Simulation summary

## InCl (indium monochloride), (001) surface slab, about 9 Å thick, with Li for the outermost In
hybrid DFT (HSE06) results
calculated smallest direct gap: 3.367 eV

## SnS2 (space group Fd-3m), (001) surface, 13.2 Å film
PBE0@PBE results
calculated smallest direct gap: 2.413 eV
measured: bulk SnS2 (P-3m1): smallest direct gap = 2.88 eV (optical measurement)

## HfSSe (space group No. 156), nanosheet, 1 layer
HSE06@PBE results
calculated smallest direct gap: 2.596 eV

## monoclinic ZrO2 (space group P21/c)
PBE0@PBE results
calculated smallest direct gap: 6.449 eV
measured: smallest direct gap = 5.3 eV (monoclinic, electron energy loss spectroscopy)

## (010) YSc$_2$N$_3$ surface (space group No. 71), 4.6 Å film
DFT-PBEsol results
calculated smallest direct gap: 0.407 eV

## Sb$_4$SeTe$_5$ (space group No. 12)
LAK results
calculated smallest direct gap: 0.177 eV

## (010) In$_3$AlGa$_2$P$_3$As$_3$ surface (space group No. 8), 18.3 Å film
DFT-PBE results
calculated smallest direct gap: 0.882 eV

## (001) ScInN$_2$ surface (space group No. 141), 4.5 Å film
DFT-PBEsol results
remark: doubtful: the gap is so narrow that the bands may be crossed or inverted
calculated smallest direct gap: 0.618 eV

## cubic trisodium bismuthide
hybrid DFT (HSE06) results
remark: doubtful: the gap is so narrow that the bands may be crossed or inverted
calculated smallest direct gap: 0.130 eV
measured: Na3Bi (P63/mmc): band gap = 0.36 eV (film, 1 layer, 5 K, scanning tunnelling spectroscopy)

## WSeTe (space group No. 164)
DFT (LDA) results
calculated smallest direct gap: 1.371 eV

## (11$\bar{2}$0) Li$_3$LaCSe surface (space group No. 156), 8.1 Å film
HSE06@PBE results
calculated smallest direct gap: 1.806 eV

## (001) rutile tin(IV) oxide surface (space group No. 136), 8.1 Å film
HSEsol results
calculated smallest direct gap: 1.935 eV
measured: bulk SnO2 (rutile, P42/mnm): band gap = 3.5 eV

## α-platinic oxide (space group No. 164), nanosheet, 1 layer
PBE0@PBE results
calculated smallest direct gap: 4.485 eV

## In$_4$AlP$_5$ (space group No. 82)
HSE06@PBE results
calculated smallest direct gap: 1.589 eV
measured: Al0.2In0.8P (P63mc): band gap = 1.8 eV (nanostructure, 300 K, broad cathodoluminescence peak assigned to the shell)

## CdZnTe2 (space group P3m1), (11-20) surface, 4.5 Å film
DFT-PBE results
calculated smallest direct gap: 2.410 eV

## wolframite-type scandium orthotantalate
DFT-PBEsol results
calculated smallest direct gap: 4.078 eV

## (11$\bar{2}$0) BeSiP$_2$ surface (space group No. 160), 10.8 Å film
WC results
remark: doubtful: the gap is so narrow that the bands may be crossed or inverted
calculated smallest direct gap: 0.852 eV

## (010) Al$_2$PAs surface (space group No. 8), 9.9 Å film
HSE06+D4 results
calculated smallest direct gap: 1.822 eV

## MgCdZn$_2$O$_4$ (space group No. 38)
DFT (r2SCAN) results
calculated smallest direct gap: 1.147 eV

## WMo$_2$S$_6$ (space group No. 8), nanosheet, 2 layers
HSE06@PBE results
calculated smallest direct gap: 2.201 eV

## InSbSTe$_2$ (space group No. 160), nanosheet, 2 layers
PBEsol+D3 results
calculated smallest direct gap: 0.746 eV

## (0001) A-type yttrium sesquioxide surface (space group No. 164), 5.8 Å film
DFT (LDA) results
calculated smallest direct gap: 4.011 eV
measured: bulk Y2O3 (Ia-3): band gap = 5.5 eV

## LaYO$_3$ (lanthanum yttriate) (space group No. 164), (11$\bar{2}$0)-oriented surface, 3.8 Å film
DFT-PBE results
calculated smallest direct gap: 2.844 eV

## Janus SnSSe
HSE06@PBE results
calculated smallest direct gap: 2.001 eV

## Sb$_2$Te$_3$ (diantimony tritelluride) (space group No. 166), nanosheet, 3 layers
hybrid DFT (HSE06) results
calculated smallest direct gap: 0.439 eV

## (100) tetragonal hafnium(IV) oxide surface, 5.4 Å film
PBE+rVV10L results
calculated smallest direct gap: 2.444 eV
measured: bulk HfO2 (phase not stated): smallest direct gap = 5.9 eV

## (11$\bar{2}$0) Be$_2$BiI surface (space group No. 156), 6.2 Å film
HSE06+D3(BJ) results
remark: doubtful: the cells may differ in a second way, such as a distortion that only some of them made, so their differences needn't come from the stated change
calculated smallest direct gap: 0.584 eV

## CaBiS$_2$F (space group No. 129), nanosheet, 2 layers
HSE06@PBE results
remark: doubtful: the k-points may have missed a band edge, or a crossing of bands
calculated smallest direct gap: 0.906 eV

## (11$\bar{2}$0) CdHgSTe surface (space group No. 160), 6.5 Å film
hybrid DFT (HSE06) results
calculated smallest direct gap: 1.792 eV

## AlTaO4 (space group C2/m), (001) surface, 18.5 Å film
PBE0@PBE results
calculated smallest direct gap: 6.585 eV

## orthorhombic Ag2SO4 (space group Fddd), (010) surface, 14.2 Å film
SCAN results
calculated smallest direct gap: 1.801 eV

## (11$\bar{2}$0) Al$_2$AsBi surface (space group No. 160), 8.6 Å film
hybrid DFT (HSE06) results
calculated smallest direct gap: 1.677 eV